| Crystal | Space group | Case | Functional | Remark | Calculated band gap [eV] | measured |
|---|---|---|---|---|---|---|
| orthorhombic platinum digermanide (PtGe2) | #58 | shear strain of +4.5% between the [010] and [100] directions | LAK | - | 0.00 | unstrained PtGe2 (Pnnm): band gap = 0 eV (metallic, no gap) |
| Sb2Se2Te | R-3m | +1% biaxial strain in the (0001) plane | DFT-LDA | doubtful: the gap is so narrow that the bands may be crossed or inverted | 0.04 | - |
| tetragonal TaNbO5 | #107 | - | GGA-PBEsol | - | 1.26 | - |
| orthorhombic TaNi3 | #59 | uniaxial strain ∥ [001]: +1.5% | GGA-PBE | - | 0.00 | - |
| trigonal GeSi3C3Sn | #156 | external pressure of 9 GPa | r2SCAN meta-GGA | - | 0.00 | - |
| trigonal MgCd2O3 | #164 | +2% (0001) biaxial strain, out-of-plane dimension fixed | GGA-PBE | - | 0.43 | - |
| hexagonal ZrCd2 | #194 | - | optB88-vdW | - | 0.00 | - |
| tetragonal Ge2Si | #119 | biaxially strained by +1% in the (001) plane | GGA-PBEsol | - | 0.28 | - |
| hexagonal WMoS2Se2 | #187 | biaxially strained by -1.5% in the (0001) plane | HSE06@PBE | - | 1.30 | WMoS2Se2 (alloy, P63/mmc): optical gap = 1.74 eV (nanostructure, UV-Vis absorbance) |
| SnGeSeTe | - | sheet, -1.6% uniaxial strain in its plane, at right angles to a shortest lattice vector | HSE06@PBE | - | 0.96 | - |
| TaNb2CN2 | P-6m2 | - | WC | - | 0.00 | - |
| rhombohedral ordered Mg0.5Hg0.5S | #160 | at the lattice parameters of MgCdS2 | HSE06 hybrid DFT | - | 1.71 | - |